{"formula": "MnCo3", "sg": "C2/m", "xc": "PET-OMat-S (machine-learned potential)", "bulk elastic modulus [GPa]": 132}
{"formula": "tungsten dioxide", "case": "2D form", "xc": "LAK", "IP [eV]": 6.62}
{"formula": "TaGe", "sg": "No. 216", "xc": "GGA-PBE", "mean atomic volume [Å3/atom]": 25.1}
{"formula": "SnGeSi2O8", "sg": "P2/m", "xc": "GGA-PBE", "remark": "without LO-TO splitting", "maximum zone-center phonon frequency (no LO-TO splitting) [1/cm]": 862}
{"formula": "Sn3Si", "sg": "No. 156", "xc": "GGA-PBE", "lowest zone-center optical phonon frequency (negative if imaginary) [1/cm]": 36.08}
{"formula": "nickel(II) oxide", "sg": "No. 166", "case": "-1% strain applied along the [11-20] axis", "expt.": "unstrained NiO (NaCl type, rhombohedrally distorted, R-3m): a = 4.18 Å; unstrained NiO (trigonal, R-3m): density = 6.853 g/cm³ (300 K, X-ray density)", "xc": "GGA-PBEsol", "unit-cell parameter a [Å]": 2.922, "c-axis length [Å]": 7.123, "ρ [g/cm³]": 7.111, "⟨d_NN⟩ [Å]": 2.056, "minimum first-shell distance around Ni [Å]": 2.056, "maximum distance from Ni to its first-shell neighbors [Å]": 2.063}
{"formula": "LiNO3", "sg": "R-3c", "expt.": "formation enthalpy = -482.3 kJ/mol, or -0.9997 eV/atom (trigonal, 298 K)", "xc": "GGA-PBE", "formation energy [eV per atom]": -1.04}
{"formula": "VWS2Te2", "case": "2D form, ε_biax = +1.5% in plane", "xc": "GGA-PBEsol", "remark": "doubtful", "electron work function [eV]": 4.81}
{"formula": "ZnCdO2", "sg": "No. 160", "case": "+1% (11-20) biaxial strain", "xc": "GGA-PBE", "lowest zone-center optical phonon frequency (negative if imaginary) [1/cm]": 61.69}
{"formula": "AlGaIn2N4", "sg": "No. 156", "case": "+1.5% (11-20) biaxial strain", "xc": "GGA-PBE", "directional harmonic mean hole mass ⟨1/m_h*⟩⁻¹ [m_0]": 0.182, "strain energy E_s [meV atom⁻¹]": 5.288, "half-trace of the in-plane stress tensor (compression negative) [GPa]": 4.245}
{"formula": "Sn2CGe", "sg": "No. 31", "xc": "MACE-MPA-0 (machine-learned potential)", "bulk elastic modulus [GPa]": 78}
{"formula": "Co2Ni2GeSi3", "sg": "Pm", "case": "+1% uniaxial strain along [001]", "xc": "GGA-PBEsol", "unit-cell parameter a [Å]": 5.223, "b-axis length [Å]": 3.131, "c-axis length [Å]": 5.845, "ρ [g/cm³]": 6.812, "⟨d_NN⟩ [Å]": 2.273, "minimum first-shell distance around Si [Å]": 2.240}
{"formula": "As2Pb2O7", "sg": "Fd-3m", "xc": "SCAN", "remark": "doubtful: it includes the strain energy of another functional's geometry", "formation energy [eV per atom]": -1.16}
{"formula": "LuYLa2O6", "sg": "No. 6", "case": "-2.4% strain applied along the [010] axis", "xc": "GGA-PBE", "unit-cell parameter a [Å]": 6.030, "b-axis length [Å]": 3.765, "c-axis length [Å]": 6.599, "ρ [g/cm³]": 7.068, "⟨d_NN⟩ [Å]": 2.295, "minimum first-shell distance around Y [Å]": 2.219}
{"formula": "Ag6AsPO8", "sg": "P23", "xc": "GGA-PBEsol", "unit-cell parameter a [Å]": 6.044, "ρ [g/cm³]": 6.626, "⟨d_NN⟩ [Å]": 1.900, "minimum first-shell distance around P [Å]": 1.565, "maximum distance from P to its first-shell neighbors [Å]": 1.565}
{"formula": "TiZrC2", "sg": "P4/nmm", "xc": "SevenNet-l3i5 (machine-learned potential)", "lowest zone-center optical phonon frequency (negative if imaginary) [1/cm]": 142.6}
{"formula": "SnSr2S4", "sg": "No. 40", "case": "+2% strain applied along the [100] axis", "expt.": "SnSr2S4 (Ama2): a = 9.977, b = 10.311, c = 7.243 Å (powder X-ray diffraction, on the paper's own axes); unstrained SnSr2S4 (orthorhombic): density = 3.66 g/cm³ (alternative orthorhombic cell, X-ray density)", "xc": "r²SCAN", "unit-cell parameter a [Å]": 10.25, "b-axis length [Å]": 10.36, "c-axis length [Å]": 7.265, "ρ [g/cm³]": 3.636, "⟨d_NN⟩ [Å]": 2.551, "minimum first-shell distance around S [Å]": 2.392}
{"formula": "AgCo3W2", "sg": "No. 166", "xc": "optB88-vdW", "density of states within about 0.2 eV of the Fermi energy [states/eV per atom]": 1.598, "DOS spin polarization near E_F [%]": -37.45, "largest single-site spin moment (m_max) [Bohr magnetons]": 0.903}
{"formula": "Cd4SSe2Te", "sg": "No. 12", "xc": "GGA-PBEsol", "mean atomic volume [Å3/atom]": 22.7}
{"formula": "Nb2HfC3", "sg": "No. 12", "xc": "LDA (VWN)", "remark": "doubtful: it includes the strain energy of another functional's geometry", "energy measured from that of the C2/m ordering with an unlike-pair fraction of 44% [meV atom⁻¹]": 1.583}
{"formula": "NbTaHf2C4", "sg": "No. 12", "case": "-0.5% (001) biaxial strain", "xc": "GGA-PBE", "mean atomic volume [Å3/atom]": 11.7}
{"formula": "ZnAgMn6N2", "sg": "No. 123", "case": "+2% strain applied along the [110] axis", "xc": "DFT-LDA", "mean atomic volume [Å3/atom]": 10.5}
{"formula": "InNi2Sb", "sg": "No. 31", "case": "-3% strain applied along the [001] axis", "xc": "RPBE", "density of states within about 0.2 eV of the Fermi energy [states/eV per atom]": 0.526, "strain energy E_s [meV atom⁻¹]": 2.517, "applied uniaxial stress (σ > 0 for tension) [GPa]": -1.042}
{"formula": "NiCo2Fe3", "sg": "No. 65", "xc": "EAM (force field)", "remark": "doubtful: it relaxed to a cell whose proportions differ from the given one's by over 8%", "lowest zone-center optical phonon frequency (negative if imaginary) [1/cm]": 62.61}